formula; space group; case; theory; cell volume per atom [Å³ per atom]; measured
Ba₂GaAl; R3m, rhombohedral; +3% equibiaxial strain in (0001); mBEEF; 43.0; -
SrAg₂Te₂; Fmmm, orthorhombic; -; PET-OMat-S (machine-learned potential); 28.2; -
SiSSe; C2/m, monoclinic; -; rVV10; 26.3; -
LaAlGe (lanthanum aluminum germanide); I4₁md, tetragonal; -; r²SCAN+rVV10; 23.3; volume = 23.23 Å³/atom (diffraction)
Li₂AlF₅; P4/mmm, tetragonal; -; DFT-LDA; 11.4; -
Si; Cmcm; -; GGA-PBEsol; 14.8; Si (Fd-3m): volume = 20.02 Å³/atom (298 K, diffraction)
TiAl3-type NbGa₃; -; -; OFR2; 15.4; volume = 15.69 Å³/atom (diffraction)
TiSnGe₂O₈; Imm2, orthorhombic; -; PET-MAD-S 1.6 (machine-learned potential); 10.3; -